formula	symmetry	method	theoretical band gap [eV]	measured
BaMo2O5(SeO3)2	Cmc21	r2SCAN meta-GGA	2.8	-
orthorhombic Tl<sub>2</sub>InBr<sub>3</sub>	No. 38	DD-RSH-CAM with spin-orbit coupling	2.2	-
rhombohedral MgTi<sub>2</sub>B<sub>2</sub>N<sub>2</sub>	No. 166	GGA-PBE	0.0	-
monoclinic Rb<sub>3</sub>LiBe<sub>4</sub>As<sub>4</sub>	No. 8	HSE06 hybrid DFT	2.1	-
tetragonal tantalum borate	No. 88	HSE06 hybrid DFT	4.8	-
monoclinic Cs<sub>3</sub>ZnP<sub>2</sub>H	No. 8	HSE06 hybrid DFT	1.9	-
tetragonal Ba<sub>2</sub>AuScO<sub>4</sub>	No. 123	r2SCAN meta-GGA	2.2	-
beta-tetraphosphorus pentasulfide	-	HSE06 hybrid DFT	3.2	-
rhombohedral Sr<sub>2</sub>FeRuO<sub>6</sub>	No. 148	r2SCAN+U	1.2	-
orthorhombic Rb<sub>5</sub>Nb<sub>4</sub>VO<sub>15</sub>	No. 28	r2SCAN+rVV10	1.0	-
monoclinic Cs<sub>2</sub>InBSe<sub>5</sub>	No. 9	HSE06 hybrid DFT	3.0	-
monoclinic Na<sub>6</sub>Mg(SO<sub>4</sub>)<sub>4</sub>	No. 14	r2SCAN+rVV10	6.3	-
tetragonal Cu<sub>4</sub>TiS<sub>4</sub>	No. 121	r2SCANh	2.2	-
hexagonal magnesium nitride chloride	No. 194	HSE06 hybrid DFT	3.6	-
LiBeAs	P4/nmm	DD-r2SCANH with spin-orbit coupling	1.8	-
orthorhombic manganese orthosilicate	No. 62	HSE06 hybrid DFT	3.8	-
tetragonal Na<sub>3</sub>B<sub>3</sub>OBr	No. 139	r2SCAN+rVV10	0.9	-
orthorhombic strontium metatantalate	No. 55	DD-r2SCANH with spin-orbit coupling	5.6	SrTa2O6 (Pnma): band gap = 4.4 eV (powder, diffuse-reflection absorption spectroscopy)
triclinic Mn<sub>2</sub>OF<sub>5</sub>	No. 1	HSE06 hybrid DFT	2.6	-
hexagonal yttrium iodide	No. 194	an optimally tuned hybrid with spin-orbit coupling	3.5	-
CuFeF4	Pc	r2SCAN+U	0.4	-
hexagonal YbMgGe	No. 189	r2SCAN meta-GGA	0.0	-
rhombohedral FeCrF<sub>6</sub>	No. 148	PBE0	4.7	-
TiTa2Ru3	P-3m1	GGA-PBE	0.0	-